Crystal  Space group  System  Theory  Remark  Result  measured
Ta5NbSi4  P4/m, tetragonal  -  WC  doubtful: it includes the strain energy of another functional's geometry  energy of mixing from Nb3Si2 and Ta3Si2 in the P4/mbm structure 7.385 meV/atom  -
SrCa7N4H4  R3m, rhombohedral  -  r2SCAN  -  energy of formation -0.92 eV/atom  -
Rh2AsSb  P21/c  -  PET-OMat-S (machine-learned potential)  -  volume 17.5 Å³/atom  -
Fe3Ni2Cu  C2, monoclinic  -  PET-OMat-S (machine-learned potential)  -  volume 11.4 Å³/atom  -
Nb2Se3  P3m1  -  HISS  -  computed band gap 0.00 eV  Nb2Se3 (P21/m): band gap = 0 eV (a metal, no gap)
CaMg5Ga2  Immm  -  PBEsol  -  lowest optical phonon at the zone centre (negative if imaginary) 92.50 cm⁻¹  -
CdHg2Te3  F222, orthorhombic  (110) face, 7.5 Å thick  r2SCAN  -  surface energy 0.03 J/m2  -
zincblende ZnO  -  Mn replacing Zn, 1 in every 27 substituted  HSE06  -  computed gap between filled and empty levels 1.689 eV; net spin moment of the cell 5 μB; largest spin moment on one atom 4.237 μB  -
Ba4SbTe2Br  I4/mmm  (100) surface, 13.8 Å film  HISS  -  electron affinity 2.27 eV  -
Nb3WNi4Ge4  Pm, monoclinic  -  SevenNet-0 (machine-learned potential)  -  shear modulus (Hill average) 41.08 GPa; Young's modulus (Hill average) 115.0 GPa; highest zone-centre vibration of the computed cell 244.5 cm⁻¹; Poisson's ratio (Hill average) 0.399; longitudinal speed of sound in a polycrystal 5.073 km/s; transverse speed of sound in a polycrystal 2.076 km/s  -
AuCoS2  R-3m  (10-10) surface, 3.8 Å film  PBEsol  -  work function 5.48 eV  -
MnCuGa  P-62m, hexagonal  (10-10) face, 14.1 Å thick  HSE06  -  work function 4.32 eV  -
Rb2NaMnO4  P2_1/m, monoclinic  Re replacing Mn, 1 in every 4 substituted  SCAN+rVV10  -  computed widest gap near the Fermi level 1.365 eV; computed gap between filled and empty levels 1.365 eV  -
SrPdSn3  I4mm  neutral Sn vacancy (9-fold site), 25-atom cell  r2SCAN  -  density of states within about 0.4 eV of the Fermi level 0.354 states/eV per atom  -
RuIr2Si2  P-3m1, trigonal  (10-11) face, 11.4 Å thick  PBEsol  -  work function 4.83 eV  -
K2Te3  Pnma  Ra substituting for K, 1 in 16  rev-vdW-DF2  doubtful: it includes the strain energy of another functional's geometry  substitution energy -1.16 eV  -
Rh2NiIn3  P-3m1, trigonal  (10-10) face, 11.6 Å thick  r2SCAN  -  computed band gap 0.00 eV  -
Y4Ru3Ni  I4/mmm, tetragonal  (100) face, 11.9 Å thick  PBEsol  -  work function 3.65 eV  -
CeMnSi  P4/nmm, tetragonal  Ga replacing Si, 1 in every 8 substituted  r2SCAN+SOC  -  density of states within about 0.4 eV of the Fermi level 1.750 states/eV per atom  -
Al6N2P3As  Cm  Pb substituting for Al (site 6 of 6), 1 in 18  LDA  doubtful: it includes the strain energy of another functional's geometry  substitution energy 3.22 eV  -
CuTa2O6  P-1, triclinic  (001) face, 11.9 Å thick  PBEsol  not the ground state  surface energy 1.36 J/m2  -
monoclinic wolframite ScNbO4  -  La replacing Sc, 1 in every 4 substituted  SOGGA11  doubtful: the cell isn't fully relaxed  substitution energy 0.23 eV  -
AlPSe3  R3, rhombohedral  sheet, thickness of 2 layers  rVV10  -  cleavage energy 0.38 J/m2  -
1T-PtSe2  P-3m1  Te substituting for Pt, 1 in 9  r2SCAN+rVV10  doubtful: it includes the strain energy of another functional's geometry  substitution energy 1.81 eV  -